Simulation summary

We ran r2SCAN on Hf₂IrHg (P4/nmm) and found that its volume is 19.3 Å³/atom.

We ran r2SCAN on Be₁₅Al₄O₂₁ (Cm) and found that its electronic permittivity by r2SCAN is 2.95.

When the (112) HfZrIr₂Sb₂ surface (P4̄m2) is calculated with r2SCAN, the work function is 4.10 eV.

When the (121) face of KBiO(SO₄) (I4̄) is calculated with r2SCAN (remark: perhaps lowered by a distortion), the surface energy is 0.16 J/m2.

When the (110) surface of Ta3Co2OsN (Fd-3m) (no spin) is calculated with r2SCAN, the surface energy is 3.08 J/m2.

When CsY₁₀O₁₀ (I4/mmm) is calculated with r²SCAN+rVV10, the density is 3.97 g/cm³, the energy above competing phases is 74 meV/atom, the cohesive energy is 6.50 eV/atom and the states at Fermi level is 0.33 per eV per atom.

When L21 LaCu₂In is calculated with PBEsol, the density is 8.14 g/cm³ and the states at Fermi level is 0.38 per eV per atom.

We ran r2SCAN on a v(Te)× center in Ca₄SiTe₂ (Cc) (at the Te-rich extreme) and found that its formation energy is 4.27 eV.

We ran r2SCAN on the (0001) CaZnSi surface (P6₃/mmc) (remark: on (0001), with the saddle 0.26 eV below the gas) and found that its barrier to splitting gaseous NH3 in r2SCAN is 0.00 eV.

When Pd4InAl (Pmn21) is calculated with r²SCAN+rVV10, the net magnetic moment is 0.00 μB/atom.

We ran r2SCAN on LaLuB₂O₆ (P2₁/c) and found that its formation energy is -3.29 eV/atom.

When GdTiTaO₆ (P2₁2₁2₁) is calculated with HSE06, the computed band gap is 4.90 eV.

When TlNb₃O₈ (Cmm2) is calculated with r2SCAN, the bulk modulus is 144 GPa.

We ran LDA on MoC (I41md) and found that its net magnetic moment is 0.00 μB/atom.

When Ta₂NiCuAl₂ (C2/m) is calculated with r²SCAN, from the Fermi surface, the mean plasma frequency is 3.43 eV.

When Sr16Bi2Zr3Ti11O48 (P1) is calculated with r²SCANh, the formation energy is -3.28 eV/atom.

When ScTaW₂C₄ (P6₃mc) is calculated with PBEsol, the bulk modulus is 318 GPa.

We ran a hybrid's calculation of manganese's light (HSE06 ΔSCF on r²SCAN+U's structure, scaled to measurement) on MgBeF₄ (I4₁/amd) and found that its energy of Mn²⁺'s emission is 2.42 eV.

We ran r2SCAN on Zr₃Pt₂N₂ (P6₃/mmc) and found that its volume is 15.1 Å³/atom.

We ran r²SCAN+rVV10 on Al7BN8 (Cm) and found that its volume is 9.8 Å³/atom.

When a neutral Se vacancy in LiMoSe2 (P-1) (Se-rich) is calculated with r²SCAN+rVV10, the formation energy is 3.21 eV.

We ran r2SCAN on the (001) RhTa₇Nb₇ReO₄₀ surface (Cm) (remark: may be polar) and found that its surface energy is 0.94 J/m2.

When the (001) Ti₅WO₁₃ surface (P2/m) is calculated with the study of adsorption in HSE06+D4 (starting from r²SCAN's structures), the adsorption energy of H2O by HSE06+D4 is -0.65 eV.

When NaSnP (P3m1) is calculated with the RPA on parting layers (on PBEsol's orbitals, with r²SCAN+rVV10's spacing and relaxation), the exfoliation energy by the RPA is 64.0 meV/Å².

We ran r2SCAN on LuOF (P4/nmm) and found that its shear modulus is 51 GPa and its Young's modulus is 137 GPa.

When Mg₂ZnBeTe₄ (I4̄) is calculated with a search for surface states (r²SCAN+rVV10), the computed part of the gap that surface states fill is 0.11 eV, the computed reach of filled surface states into the gap is 0.00 eV and the computed reach of empty surface states into the gap is 0.11 eV.

We ran r²SCAN+rVV10 on KTi₆Sb₈ (P6/mmm) and found that its net magnetic moment is 0.00 μB/atom.

When Cs4ICl3 (P4/mmm) is calculated with r²SCAN+rVV10, the net magnetic moment is 0.00 μB/atom.

We ran r2SCAN on Hg₂In₈SnSe₃S₁₃ (R3m) and found that its volume is 24.1 Å³/atom.

We ran r2SCAN on the (101̄1) Ti₂Be₃Ga surface (P6₃/mmc) and found that its surface energy is 2.28 J/m2.

We ran a search for surface states (r²SCAN) on wurtzite SiC and found that its computed reach of empty surface states into the gap is 0.80 eV, its computed reach of filled surface states into the gap is 0.02 eV and its computed part of the gap that surface states fill is 0.82 eV.

When Li2CdSiTe4 (C2/m) is calculated with HSE06+D3, the computed least direct gap is 0.90 eV, the computed band gap with spin-orbit coupling is 0.51 eV, the density is 5.27 g/cm³ and the energy above competing phases is 121 meV/atom.